DFT results

Hf5ZrN6 [P-62m], under uniaxial strain of +1.5% in the [0001] direction / GGA-PBEsol / computed band gap 0.00 eV
ZnSiN2 [P3m1], pressure: 6 GPa / PET-OMAD-S (machine-learned potential) / lowest optical phonon at the zone centre (negative if imaginary) 171.6 cm⁻¹
rock-salt VN [Fm-3m] / GGA-PBE / volume 8.8 Å³/atom; vs expt.: volume 8.77 Å³/atom (diffraction)
Ti3VSi8 [Amm2], ε_biax = -1.6% in the (001) plane / r2SCAN meta-GGA / lattice constant a 6.999 Å / lattice constant b 3.441 Å / lattice constant c 13.51 Å / density 4.281 g/cm³ / mean distance to the nearest neighbour 2.445 Å / shortest distance from Ti to its first shell of neighbours 2.520 Å
AgInCuSn [Pm] / PET-MAD-S 1.6 (machine-learned potential) / formation energy 0.06 eV/atom
In2GaSe4 [P3m1] / PBE+D3(BJ) / formation energy -0.44 eV/atom
Ir2TlSi2 [P-3m1] / PET-OMat-S (machine-learned potential) / elastic constant C44 42.36 GPa
ZrTi2O [Cmmm], [001]–[100] shear strain: +5.4% / GGA-PBE / mean distance to the nearest neighbour 2.230 Å / shortest distance from Ti to its first shell of neighbours 2.072 Å / longest distance from Ti to its first shell of neighbours 2.111 Å
YTaAg3Ga3 [P-4m2] / r2SCAN meta-GGA / lattice constant a 4.339 Å / lattice constant c 7.821 Å / density 9.053 g/cm³ / mean distance to the nearest neighbour 2.840 Å / shortest distance from Y to its first shell of neighbours 2.998 Å / longest distance from Y to its first shell of neighbours 3.095 Å
NiPtF6 [R-3], ε_biax = -0.75% in the (0001) plane / DFT-LDA (remark: doubtful) / mean electron effective mass 6.07 m_e
ordered Hf0.5Ti0.5O2 [Pmn2_1] / r2SCAN meta-GGA / computed smallest direct gap 4.003 eV
AlN [F-43m] / PET-OMAD-S+D3(BJ) (machine-learned potential) / Vickers hardness (empirical estimate) 17.43 GPa / longitudinal speed of sound in a polycrystal 10.37 km/s / transverse speed of sound in a polycrystal 5.913 km/s / elastic Debye temperature 899.0 K; vs expt.: AlN (P63mc): longitudinal speed of sound 10.4 km/s, Debye temperature 966 K (single crystal, from elastic constants, average of measured single-crystal elastic constants); AlN (hexagonal, P63mc): Vickers hardness 1200 kgf/mm²; AlN (wurtzite, P63mc): transverse speed of sound 6333 m/s
Hf5Co4Ni [P4/mmm], +2% biaxial strain in the (001) plane / PET-OMat-S (machine-learned potential) / energy relative to the unstrained cell 8.230 meV/atom / mean in-plane stress, positive in tension 4.142 GPa
BaPbZrHfO6 [Pmmm] / GGA-PBE (remark: doubtful: it includes the strain energy of another functional's geometry) / formation energy -2.93 eV/atom
In5AlP4As2 [Cm] / PET-OMAD-S (machine-learned potential) (remark: without LO-TO splitting) / highest zone-center phonon frequency 392 cm-1
luberoite (Pt5Se4) / GGA-PBEsol / formation energy -0.32 eV/atom; vs expt.: formation enthalpy -265.4 kJ/mol, or -0.3056 eV/atom (298 K)
ordered Ge0.5Si0.5O2 [Cmmm], [001]–[010] shear strain: +3% / DFT-LDA / energy relative to the unstrained cell 3.971 meV/atom / shear stress 5.056 GPa
V2SSe3 [P3m1] / GGA-PBE (remark: doubtful: it includes the strain energy of another functional's geometry) / formation energy -0.73 eV/atom
Mg3SnO4 [Cmmm], constrained to the Mg3ZnO4 lattice / PBE+D3(BJ) / computed band gap 0.23 eV
BaMn4InO7 [Cmc2_1] / r2SCAN meta-GGA / net magnetic moment 0.01 μB/atom
LuGa2AlO6 [R3] / r2SCAN meta-GGA / hole mass (harmonic mean over directions) 2.643 m_e
zinc-blende HgSe [F-43m] / SCAN / volume 29.1 Å³/atom; vs expt.: volume 27.98 Å³/atom (diffraction)
ordered Si0.5Sn0.5 [Pmma] / GGA-PBEsol / formation energy 0.15 eV/atom
ordered LiTa0.5Nb0.5O3 [R3], R3-ordered, unlike-pair fraction 77% / GGA-PBEsol / formation energy -2.68 eV/atom